Computed values

LiMgP [P63mc] was studied in GGA-PBEsol, where its cell volume per atom equals 17.8 Å³/atom.

tetragonal BSi₂P [No. 122] (at a pressure of 2 GPa) was studied in HSE, where its cell volume per atom equals 14.9 Å³/atom.

LaGe5 [Immm] (+2.25% biaxial strain in the (100) plane) was studied in PET-OMat-S (machine-learned potential), where its cell volume per atom equals 22.2 Å³/atom.

cubic CoPSe (cobalt phosphoselenide) [No. 198] was studied in r²SCAN, where its cell volume per atom equals 14.5 Å³/atom.

trigonal Fe₂CoIr₆ [No. 162] (+4.5% (0001) biaxial strain) was studied in optB88-vdW, where its cell volume per atom equals 14.6 Å³/atom.

monoclinic HgNO₂ (mercury(I) nitrite) [No. 14] (at a pressure of 3 GPa) was studied in r²SCAN+D3(BJ), where its cell volume per atom equals 13.9 Å³/atom.

CrIr [Pmma] was studied in vdW-DF3-opt1, where its cell volume per atom equals 12.8 Å³/atom.

Sn2GeSi [P-4m2] (at 2 GPa) was studied in r²SCAN, where its cell volume per atom equals 27.1 Å³/atom.

delafossite copper aluminum dioxide [No. 166] (under uniaxial strain of -1% in the [0001] direction) was studied in PET-OMat-S (machine-learned potential), where its cell volume per atom equals 10.1 Å³/atom. In experiments on unstrained CuAlO2 (R-3m), the volume is 10.04 Å³/atom (diffraction).

triclinic AgCuZnSiTe₃Se [No. 1] was studied in GGA-PBEsol, where its cell volume per atom equals 26.0 Å³/atom.

orthorhombic Ti₃Mo₅ [No. 38] was studied in GGA-PBEsol, where its cell volume per atom equals 15.4 Å³/atom.

Within r²SCAN, Ti4Zr3VGe4 [I-42m] is found to have a cell volume per atom of 17.6 Å³/atom.

tetragonal FrIn₂Cl₃ [No. 139] was studied in PET-MAD-S 1.6 (machine-learned potential), where its cell volume per atom equals 37.0 Å³/atom.

Within PET-OMat-S+D3(BJ) (machine-learned potential), cubic Mg₃ZnO₄ [No. 221] is found to have a cell volume per atom of 9.5 Å³/atom.

tetragonal YIrNiP₂ [No. 119] was studied in r²SCAN, where its cell volume per atom equals 14.9 Å³/atom.

Within BLYP, tetragonal Ba₂CoAgC [No. 123] (at a pressure of 6 GPa) is found to have a cell volume per atom of 24.0 Å³/atom.

rhombohedral PtAu [No. 166] was studied in SG4, where its cell volume per atom equals 15.9 Å³/atom.

trigonal CaZn₇O₈ [No. 156] (+1.5% (101̄0) biaxial strain) was studied in GGA-PBEsol, where its cell volume per atom equals 12.5 Å³/atom.

Within rVV10, orthorhombic Ag₂HgSnS₂Se₂ [No. 42] is found to have a cell volume per atom of 27.5 Å³/atom.

Ba2SrF6 [Immm] was studied in WC, where its cell volume per atom equals 18.3 Å³/atom.

Within PET-OMAD-S (machine-learned potential), Ag2Cu [P63/mmc] is found to have a cell volume per atom of 15.0 Å³/atom.

Within r²SCAN+rVV10, rhombohedral Pb₄Se₃Te [No. 166] is found to have a cell volume per atom of 30.2 Å³/atom.

tetragonal InGaAl₂Sb₄ [No. 111] was studied in PET-OMat-S+D3(BJ) (machine-learned potential), where its cell volume per atom equals 30.4 Å³/atom.

Within GGA-PBEsol, trigonal Ba₃OS₂ [No. 164] is found to have a cell volume per atom of 27.6 Å³/atom.